According to DFT (LDA), the (010) CaNiAl surface (Pbcm, orthorhombic) (15.0 Å thick film) (remark: doubtful: it includes the strain energy of another functional's geometry) has a surface energy per unit area of 1.6 J m-2.

At the PET-OMat-S (machine-learned potential) level, NaLaTl2I6 (R3, rhombohedral) shows an elastic stiffness constant C44 of 5.07 GPa and a polycrystalline Poisson's ratio ν (Hill average) of 0.344.

According to PET-OMat-S (machine-learned potential), TaV5Ni2 (P-4m2, tetragonal) has a mean atomic volume of 13 Å^3/atom.

At the EAM (force field) level, TiNiAl5 (P4/mmm, tetragonal) (remark: doubtful: it relaxed to a cell whose proportions differ from the given one's by over 8%) shows a mean atomic volume of 17 Å^3/atom.

According to DFT-HSE06, a zinc atom occupying an aluminum lattice site (site 4 of 6) in Al3AsSb2 (Pm, monoclinic) (1 in every 12 substituted) (remark: doubtful: it includes the strain energy of another functional's geometry) has a substitutional energy of 1.0 eV.

At the DFT-r2SCAN level, a neutral Te interstitial in Cd5STe4 (I-4m2) (30-atom cell) shows a maximum change in position of a host atom of 1.408 Å.

According to TM, a zirconium atom occupying a niobium lattice site in NbCo5 (F-43m, cubic) (1 in every 4 substituted) has a mean density of states in a window of roughly ±0.4 eV centred on E_F of 1.295 states/eV per atom, a spin polarization near the Fermi level of -62.78 %, a total magnetic moment per cell of 26.11 Bohr magnetons and a largest local magnetic moment (spin contribution) of 1.649 Bohr magnetons.

At the DFT-r2SCAN level, NiRu8 (I4/mmm, tetragonal) shows a calculated bandgap energy of 0.0 eV.

According to DFT-r2SCAN, the (101) Nb4CrSi3 surface (I4/mcm, tetragonal) (8.8 Å thick film) has an E_vac − E_F of 4.1 eV.

At the r²SCAN-L level, Ti2Pd5 (C2/c, monoclinic) (remark: doubtful: it includes the strain energy of another functional's geometry) shows a formation energy of -0.5 eV atom⁻¹.

According to HISS, a cobalt atom occupying a rhodium lattice site in Ir2RhGa4 (I4/mmm, tetragonal) (1 in every 4 substituted) has a mean density of states in a window of roughly ±0.4 eV centred on E_F of 0.281 states/eV per atom.

According to PET-OMat-S (machine-learned potential), Hf3Ti3Ge2Si (P-62m, hexagonal) has a min. optical phonon freq. at Γ (imag. as negative) of 104.5 cm⁻¹.

At the vdW-DF-cx level, the (010) surface plane of scandium(III) telluride (Sc2Te3) (Immm, orthorhombic) (8.7 Å thick film) (remark: doubtful: it includes the strain energy of another functional's geometry) shows a surface energy per unit area of 0.5 J m-2.

At the optB88-vdW level, Co substituting for Os in Li4OsH6 (R-3c) (1 in 4) (remark: doubtful: it includes the strain energy of another functional's geometry) shows a substitutional energy of 1.0 eV.

At the DFT-PBEsol level, the (110) HfCrRuAl surface (F-43m, cubic) (6.6 Å thick film) shows a largest local magnetic moment (spin contribution) of 3.150 Bohr magnetons.

At the optB86b-vdW level, a neutral bismuth vacancy in PbBi2S4 (R-3m, rhombohedral) (pure-element reservoirs, 28-atom supercell) (remark: doubtful: it includes the strain energy of another functional's geometry) shows a ΔE_f of 4.0 eV.

According to DFT-HSE06, a silicon atom occupying a gallium lattice site (next to 2 As and 2 Sb) in Ga4AsSb3 (P-4m2, tetragonal) (1 in every 16 substituted) has a calculated largest spacing between adjacent energy levels near the Fermi level of 0.400 eV and a calculated HOMO-LUMO energy gap ΔE_HL of 0.000 eV. When undoped GaAs0.25Sb0.75 (alloy, F-43m) is measured, the band gap is 0.68 eV (polycrystal, 300 K, optical).

At the DFT-HSE06 level, the (100) GaAl2AsSb2 surface (I-4m2, tetragonal) (4.2 Å thick film) shows a calculated lowest direct band-gap energy E_dir of 1.901 eV.

According to DFT-PBEsol, an aluminum atom occupying a silicon lattice site in Ti5Si2Bi (Fmmm, orthorhombic) (1 in every 8 substituted) has a substitutional energy of 1.7 eV.

At the DFT-HSE06 level, a neutral nitrogen vacancy (site 3 of 6) in Sc4In3AlN8 (Pmm2, orthorhombic) (supercell of 32 atoms) shows a calculated HOMO-LUMO energy gap ΔE_HL of 0.000 eV.

At the HSEsol level, SrCaCo4N4 (I422, tetragonal) (remark: doubtful: the cell and its end members may not have kept one structure) shows a ΔE_mix vs. I4/mcm SrCo2N2 and I4/mcm CaCo2N2 of 5.929 meV atom⁻¹.

At the HSE12 level, the (001) surface of CrIr2 (Cmcm) (6.4 Å film) shows an E_vac − E_F of 5.4 eV.

At the DFT-r2SCAN level, CsPbCl2Br (P4/mbm, tetragonal) shows a formation energy of -1.7 eV atom⁻¹.

According to DFT-HSE06, a titanium atom occupying a zirconium lattice site (site 3 of 3) in Zr5C3N2 (C2/m, monoclinic) (1 in every 15 substituted) has a substitutional energy of 0.6 eV.

At the r²SCAN+SOC level, the (010) Ti2W surface (P21/m, monoclinic) (4.5 Å thick film) shows a calculated bandgap energy of 0.0 eV.

According to DFT (LDA), a neutral Si-on-Co antisite in YCoSi (P4/nmm) (24-atom cell) has a mean density of states in a window of roughly ±0.4 eV centred on E_F of 0.862 states/eV per atom, a total magnetic moment per cell of 0.017 Bohr magnetons and a largest local magnetic moment (spin contribution) of 0.003 Bohr magnetons.

According to DFT (LDA), the (110) surface of HfTiPdCu (P4mm) (9.1 Å film) (remark: doubtful: it includes the strain energy of another functional's geometry) has a surface energy per unit area of 2.0 J m-2.

At the DFT-HSE06 level, a rubidium atom occupying a cesium lattice site (next to 2 Cs and 8 I) in Cs3LaI6 (P42/m, tetragonal) (1 in every 12 substituted) shows a substitutional energy of 0.2 eV.

According to DFT-HSE06, LaCrCl2F4 (I4/mmm, tetragonal) (remark: doubtful) has a CBM effective mass of 0.82 mₑ.

According to DFT-PBEsol, SrSb2 (P21/m, monoclinic) has a unit-cell parameter a of 4.833 Å, a b-axis lattice constant of 4.309 Å, a c of 8.967 Å, a calculated density of 6.044 g cm⁻³, a mean nearest-neighbour distance of 3.077 Å and a conventional unit cell angle β of 103.0 degrees. Experimentally, it has a = 4.887, b = 4.28, c = 9.177 Å (experimental cell quoted from ICSD entry 52307, on the paper's own axes).

According to DFT-r2SCAN, a niobium atom occupying a silver lattice site in tetragonal AGS (1 in every 8 substituted) has a unit-cell parameter a of 5.698 Å, a c of 10.64 Å, an average distance from the dopant site to its 4 nearest neighbors of 2.400 Å and a change in cell volume per atom of 0.469 %.

At the DFT (LDA) level, the (110) surface of Sc4GeTe4 (C2/m) (3.8 Å film) (remark: doubtful: it includes the strain energy of another functional's geometry) shows a surface energy per unit area of 0.8 J m-2.